Calculations on monoclinic cadmium diphosphide (P21/c, No. 14) with r²SCAN + spin-orbit coupling yield an electronic band gap at the r2SCAN+SOC level of 0.73 eV. As measured, CdP2 (P43212) has a band gap of 2.06 eV (single crystal, 300 K).
With r²SCAN + spin-orbit coupling, we obtain for rhombohedral RbMg2Cd2As3 (R-3m, No. 166) an electronic band gap at the r2SCAN+SOC level of 0.55 eV.
Calculations on tetragonal germanium dioxide (I-4m2, No. 119) with r²SCAN + spin-orbit coupling yield an electronic band gap at the r2SCAN+SOC level of 4.51 eV. In the lab, GeO2 (rutile, P42/mnm) shows a band gap of 4.68 eV.
With r²SCAN + spin-orbit coupling, we obtain for hexagonal ordered Rb0.5K0.5S (P-62m, No. 189) an electronic band gap at the r2SCAN+SOC level of 1.85 eV.
Calculations on RhBr2Cl (Fddd) with r²SCAN + spin-orbit coupling yield an electronic band gap at the r2SCAN+SOC level of 1.71 eV.
With r²SCAN + spin-orbit coupling, we obtain for tetragonal yttrium molybdate (P-421m, No. 113) an electronic band gap at the r2SCAN+SOC level of 3.97 eV. In experiments on Y2Mo3O12 (phase not stated), the optical gap is 4.1 eV (undoped, sol-gel sample, absorbs water, optical absorption).
Calculations on orthorhombic C3H10N2TeZn (Pbcm, No. 57) with r²SCAN + spin-orbit coupling yield an electronic band gap at the r2SCAN+SOC level of 3.60 eV.
With r²SCAN + spin-orbit coupling, we obtain for orthorhombic calcium sulfate (Pmn21, No. 31) an electronic band gap at the r2SCAN+SOC level of 6.75 eV.
With r²SCAN + spin-orbit coupling, we obtain for monoclinic KCaCuH4 (P21/m, No. 11) an electronic band gap at the r2SCAN+SOC level of 2.93 eV.
With r²SCAN + spin-orbit coupling, we obtain for triclinic C11H16Cl3N5Pd (P-1, No. 2) an electronic band gap at the r2SCAN+SOC level of 2.50 eV.
Calculations on tetragonal RbCaIBr2 (P4mm, No. 99) with r²SCAN + spin-orbit coupling yield an electronic band gap at the r2SCAN+SOC level of 4.49 eV.
With r²SCAN + spin-orbit coupling, we obtain for KTlSr2Br6 (R3) an electronic band gap at the r2SCAN+SOC level of 4.24 eV.
Calculations on half-Heusler ScPdBi (F-43m, No. 216) with r²SCAN + spin-orbit coupling yield an electronic band gap at the r2SCAN+SOC level of 0.17 eV.
With r²SCAN + spin-orbit coupling, we obtain for orthorhombic In2PaVO8 (Cmmm, No. 65) an electronic band gap at the r2SCAN+SOC level of 1.68 eV.
Calculations on triclinic C8H8Cl2N4 (P-1, No. 2) with r²SCAN + spin-orbit coupling yield an electronic band gap at the r2SCAN+SOC level of 3.36 eV.
Calculations on monoclinic Ga2TiF8 (C2/m, No. 12) with r²SCAN + spin-orbit coupling yield an electronic band gap at the r2SCAN+SOC level of 2.24 eV.